Simulation summary

- LiGaS2 (Pna21): SevenNet-0 (machine-learned potential) formation energy from the elements -1.03 eV/atom
- MnPtSb (P42/mmc): DFT (LDA) density of states within about 0.4 eV of the Fermi energy 0.542 states/eV per atom, spin polarization around the Fermi energy -21.52 %, largest atomic spin magnetic moment 3.873 Bohr magnetons [measured: MnPtSb (F-43m): ordered moment 4.02 μB (for Mn, XMCD sum rules)]
- HfSiC2(11-20) (R3m), 6.6-Å-thick slab: DFT-PBEsol (remark: doubtful: the cell, or its vacuum, may be too small for this result) surface energy γ 1.70 J/m^2
- KGeI3 (R3m): rSCAN directionally averaged hole effective mass (harmonic mean) 0.225 m₀
- Mg6S5Se (P3m1), Se-site Sb, substitution level 1/4: HSEsol (remark: doubtful) total spin moment ms of the cell 1 Bohr magnetons, largest atomic spin magnetic moment 0.346 Bohr magnetons
- TiNbO4(1 0 0) (Imm2), 7.8-Å-thick slab: MACE-MPA-0 (machine-learned potential) surface energy γ 0.41 J/m^2
- ordered Mg0.75Zn0.25O (Pmmm), Mg-site In (site 1 of 2), 8.33% In substitution: DFT-PBEsol calculated widest band gap in the vicinity of the Fermi level 1.954 eV, calculated energy separation between the highest filled and lowest empty states 0.000 eV
- spinel GeFe2O4: DFT-PBE magnetic moment 1.14 μB/atom
- orthorhombic Ag3Sn, Ag-site Zn (site 2 of 2), substitution level 1/24: DFT-PBE density of states within about 0.4 eV of the Fermi energy 0.287 states/eV per atom
- phi-AgIn2(1 0 1), 13.4-Å-thick slab: DFT-PBE surface energy γ 0.45 J/m^2
- L11 PtPd(11-20) (R-3m), 7.0-Å-thick slab: DFT (LDA) density of states within about 0.2 eV of the Fermi energy 1.948 states/eV per atom
- LaYAg2W4O16 (C2): DFT (r2SCAN) (remark: doubtful: it includes the strain energy of another functional's geometry) formation energy from the elements -2.47 eV/atom
- ordered Mg0.5Cd0.5S(11-20) (P3m1), 6.2-Å-thick slab: PBE+D3(BJ) calculated Eg 2.56 eV
- ordered In0.2Ga0.4Al0.4As(11-20) (R3m), 8.2-Å-thick slab: DFT (r2SCAN) ionization potential (IP) 5.37 eV
- ordered Ge0.8Si0.2(1 0 0) (C2/m), slab thickness 5.7 Å, H-passivated: DFT (LDA) (remark: doubtful: the cell's symmetry or starting geometry may have kept it from a lower structure) CBM depth below vacuum 3.50 eV
- LaAgO2 (R-3m), La-site Hf, substitution level 1/7: DFT-PBE (remark: doubtful) substitutional energy 0.89 eV